Compound, Symmetry, Case, Theory, Remark, Work function [eV], observed
HfMoN2(11-20), "P-6m2, No. 187", 7.3 Å thick layer, DFT (PBE), -, 3.19, -
Ti3Co2NiSi3(110), "Amm2, No. 38", 7.0 Å thick layer, DFT (PBE), -, 4.13, -
Ba3Al2Si2(100), "Immm, No. 71", 8.5 Å thick layer, DFT (PBEsol), -, 2.73, -
CuZnAsBr, "R3m, No. 160", "two-dimensional (2D) nanosheet, number of layers: 2", PBE+D3(BJ), doubtful, 4.98, -
Mg5Au(10-10), "R32, No. 155", 4.6 Å thick layer, DFT (PBE), -, 3.53, -
silicon carbide(11-20), "R3m, No. 160", 6.2 Å thick layer, DFT (PBEsol), -, 4.84, "SiC (phase not stated): work function = 3.5 eV (effective Richardson value, thermionic emission)"
rutile vanadium dioxide(100), "P42/mnm, No. 136", 9.2 Å thick layer, DFT (PBE), -, 5.79, VO2 (P21/c): work function = 4.81 eV
tungsten(111), "Im-3m, No. 229", 14.6 Å thick layer, r²SCAN+rVV10, -, 4.36, work function = 4.47 eV ((111) face)
ordered Ta0.5Nb0.5P(010), "Imm2, No. 44", 6.6 Å thick layer, DFT (PBE), -, 4.88, -
body-centered tetragonal indium(100), -, 3.8 Å thick layer, DFT (PBEsol), doubtful, 3.78, In (I4/mmm): work function = 4.1 eV
Ti2GaAl, Pmmm, "(110) surface, 9.3 Å film", r2SCAN meta-GGA, -, 4.34, -
L12 AlFe3(111), -, 4.2 Å thick layer, r²SCAN+rVV10, -, 4.91, -
B2 AlPd(110), -, 4.3 Å thick layer, DFT (PBEsol), -, 4.86, -
HfZr2N3(010), "Immm, No. 71", 6.8 Å thick layer, r2SCAN meta-GGA, -, 2.00, -
1T-TaSe2, P-3m1, "sheet, 1 layer", rev-vdW-DF2, -, 4.86, "TaSe2 (P63/mmc): work function = 5.5 eV (film, 4 layers, in-situ ultraviolet photoemission)"
ordered Ta0.5Nb0.5N(100), "Imm2, No. 44", 5.9 Å thick layer, DFT (PBE), -, 4.20, -
Ag3Al(100), "Pmmn, No. 59", 9.2 Å thick layer, DFT (PBEsol), -, 4.72, -
In2NSb, R3m, "(11-20) surface, 5.8 Å film", DFT (PBE), -, 4.40, -
ordered Ta0.5Nb0.5Se4(110), "P422, No. 89", 8.3 Å thick layer, DFT-LDA, -, 4.17, -
gallium nitride, -, "(001) thin film, roughly 8 Å in thickness, outermost Ga sites occupied by Ti", DFT (PBEsol), -, 2.39, -
Ag, -, "(001) film, about 8 Å thick", DFT-LDA, -, 4.43, -
CrB-type strontium monosilicide(100), -, 9.6 Å thick layer, PBE+D3, -, 3.24, -
GST124(10-11), "R-3m, No. 166", 3.7 Å thick layer, DFT (PBEsol), -, 4.89, -
palladium, -, "(001) thin film, roughly 10 Å in thickness, outermost Pd sites occupied by Au", DFT (PBE), -, 4.97, -
NbSn2Se6, -, two-dimensional (2D) nanosheet, DFT (PBEsol), -, 5.48, -
NbB2, -, "(11-20) film, about 9 Å thick, with Hf for the outermost Nb", optB86b-vdW, -, 4.62, -
fcc ruthenium(001), -, 21.0 Å thick layer, DFT (PBEsol), -, 5.10, Ru (P63/mmc): work function = 5.52 eV ((001) face)
CoCuGaAs, Pmn21, "(010) surface, 5.8 Å film", r2SCAN meta-GGA, -, 4.58, -
CoAgSb2(10-10), "P-3m1, No. 164", 3.5 Å thick layer, DFT (PBEsol), -, 4.54, -
TiMoC, P3m1, "(11-20) surface, 6.0 Å film", DFT-LDA, -, 3.77, -
TaNb3Ru4, -, "(010) film, about 12 Å thick (on the ordered crystal's own axes)", r2SCAN meta-GGA, -, 4.43, -
FeCoNi, -, "(001) film, about 12 Å thick (on the ordered crystal's own axes), with Pd for the outermost Fe", revPBE, -, 4.84, -